DFT results

Within r²SCAN+rVV10, PdGa2Se4 (palladium gallium selenide) in #136 is found to have a V/N of 23.1 Å^3/atom.

Within r²SCAN+rVV10, In2Te3 (indium telluride) in #160 is found to have a V/N of 34.5 Å^3/atom. In experiments on In2Te3 (F-43m), the volume is 35.18 Å³/atom (diffraction).